Calculated properties

As measured, Mo1 S2 Se2 W1 (alloy, P63/mmc) has an optical gap of 1.74 eV (nanostructure, UV-Vis absorbance). We ran HSE06@PBE on Mo1 S2 Se2 W1 (P3m1, #156) (-3.6% biaxial strain in the (0001) plane) and found that its calculated bandgap energy is 0.82 eV.
When unstrained RuSi (P213) is measured, the band gap is 0.31 eV (activated resistivity). When FeSi-type RuSi (P213, #198) (-1.5% biaxial strain in the (001) plane) is calculated with HSE06 (remark: doubtful: the step to a band edge, which was taken from another method's bands, may not hold here), the calculated bandgap energy is 0.60 eV.